Within HSE06, beryllium phosphorus nitride in I-42d, no. 122 is found to have a computed least direct gap of 5.29 eV, a density of 3.56 g/cm³ and an energy above competing phases of 133 meV/atom.
Within HSE06, Rb2K4CdP2Te in P4/mmm, no. 123 is found to have a computed least direct gap of 1.29 eV and a computed band gap with spin-orbit coupling of 1.27 eV.
Within HSE06, Na4LiH5 in Immm, no. 71 is found to have a computed least direct gap of 4.92 eV.
Within HSE06, NaCaMgAlSi4O12 in C2, no. 5 is found to have a computed least direct gap of 7.16 eV.
Cs2Cd5Te6 in P-4m2, no. 115 was studied in HSEsol, where its computed least direct gap equals 1.24 eV, its computed band gap with spin-orbit coupling equals 1.09 eV, its density equals 5.38 g/cm³ and its energy above competing phases equals 84 meV/atom.
Within r2SCAN+U, AgNiFeTiO5 in Pmn2_1, no. 31 is found to have a computed least direct gap of 1.40 eV.
Within HSE06, Sc3RhO6 in R-3, no. 148 is found to have a computed least direct gap of 3.86 eV and a computed band gap with spin-orbit coupling of 3.85 eV.
LiFeSe2 in P4_2/mcm, no. 132 was studied in HSE06, where its computed least direct gap equals 1.61 eV.
Within HSE06, ScS2 in Pnma, no. 62 is found to have a computed least direct gap of 2.54 eV.
Within HSE06, sodium bromate in R3c, no. 161 is found to have a computed least direct gap of 5.49 eV.
Within HSE06, Ag2InGaSe4 in I-4 is found to have a computed least direct gap of 1.18 eV. In the lab, AgGa0.5In0.5Se2 (alloy, I-42d) shows a band gap of 1.4 eV (optical transmission edge).
Within r2SCAN, Mg2BeO3 in P6_1, no. 169 is found to have a computed least direct gap of 4.79 eV.
Within r2SCAN+U, NiSc2O4 in Cmc2_1, no. 36 is found to have a computed least direct gap of 3.46 eV.
Within HSE06, calcium carbide-II in C2/c, no. 15 is found to have a computed least direct gap of 3.95 eV.
SrLa2MnAl2O9 in I4/mmm was studied in HSE06, where its computed least direct gap equals 3.50 eV, its density equals 6.32 g/cm³ and its energy above competing phases equals 2 meV/atom.
Within r2SCAN+U, SrMnO2(SO4) in P-1, no. 2 is found to have a computed least direct gap of 1.25 eV.